DFT results

Cs2RbMnO4 (P21/m) | r²SCAN+U | ρ_calc 4.36 g/cm3 | signed distance to the hull of all other phases (positive above) 5 meV/atom
AlKSiO₄ (R3̄m) | HSE06 | calculated direct band gap 6.30 eV
cobalt metaborate (Pc) | r²SCAN | magnetic moment 0.00 Bohr magnetons per atom
PdCuSr₂O₄ (P2₁/m) | r²SCAN | volume per atom 14.7 Å³ per atom
YAgAs (P4/nmm) | r²SCAN | formation enthalpy -1.12 eV atom⁻¹
AgTi₃N (Cmcm) | r²SCAN | ρ_calc 6.19 g/cm3 | cohesive energy E_c 5.18 eV atom⁻¹ | DOS at the Fermi level 0.776 per eV per atom
GaAsO4 (P-421m) | r²SCAN+rVV10 | volume per atom 9.4 Å³ per atom; vs experimental value: GaAsO4 (P3121): volume = 13.63 Å³/atom (293 K, diffraction)
BeZr₂ (I4/mmm) | GGA-PBE | ρ_calc 5.73 g/cm3 | cohesive energy E_c 5.38 eV atom⁻¹ | DOS at the Fermi level 0.90 per eV per atom
Hg₃Li₂Cs₂S₅ (Cm) | G0W0 with spin-orbit coupling | calculated band-gap energy 2.15 eV
Lu₂BaO₄ (Cmcm) | GGA-PBE | magnetic moment 0.00 Bohr magnetons per atom
AuCu₂K₃Te₃ (P6₃/mmc) | GGA-PBE | volume per atom 31.0 Å³ per atom
SnGaCuS₄ (Imma) | HSE06 | calculated direct band gap 1.61 eV
Co2VSn (Fm-3m) | GGA-PBEsol | magnetic moment 0.74 Bohr magnetons per atom; vs experimental value: saturation moment per atom = 0.302 μB (L2_1 Heusler)
Pa₂CoCeO₈ (I4/mmm) | r²SCAN+U | maximum on-site magnetic moment 2.72 μB | magnetisation μ_0M 0.00 T | energy by which FM order is favored over the best competing order -1.8 meV per magnetic atom
Sc₂ZnS₄ (Fd3̄m) | HSE06, on the structure from r²SCAN | high-frequency dielectric constant (HSE06) 6.14
barium manganese trioxide (P6̄m2) | HSE06 | calculated direct band gap 3.53 eV